Simulation summary

compound, symmetry, system, functional, cell volume per atom [Å^3/atom], measured
monoclinic FePdAs2Se2, P2_1, -, DFT-PBEsol, 16.7, -
monoclinic ZrW2Mo, P2/m, under an applied pressure of 20 GPa, MACE-MPA-0 (machine-learned potential), 16.1, -
monoclinic InGa2As3, Pm, Pm atomic arrangement with 44% mixed pairs, PET-MAD-S 1.6 (machine-learned potential), 24.6, -
tetragonal Zr4CN2, I4/mmm, "ε_[110] = +1%, uniaxial", PET-OMat-S (machine-learned potential), 14.3, -
Fe5Co2PdNi2, P4/mmm, +1.5% uniaxial strain along [001], DFT-PBE, 12.0, -
thallium indium sulfide-III, -, "biaxial ε_∥ = +2%, (11-20) plane", DFT-PBEsol, 23.8, unstrained TlInS2 (P63/mmc): volume 23.63 Å³/atom (diffraction)
triclinic ordered Hf0.5Zr0.5SiN2O, P1, -, DFT-PBE, 14.5, -
trigonal trimagnesium diarsenide, -, -, DFT-PBE, 21.9, Mg3As2 (Pn-3m): volume 22.70 Å³/atom (diffraction)
tetragonal Fe3Co2Ni, P4/mmm, "biaxial ε_∥ = +1%, (100) plane", DFT-PBE, 11.6, -
trigonal ordered In0.5Ga0.5AlS3, P-3m1, -, DFT-PBEsol, 19.6, -
Ge5SiN8, I-4, -, DFT-PBEsol, 11.1, -
trigonal TlIn3P4, P3m1, -, SevenNet-0 (machine-learned potential), 27.1, -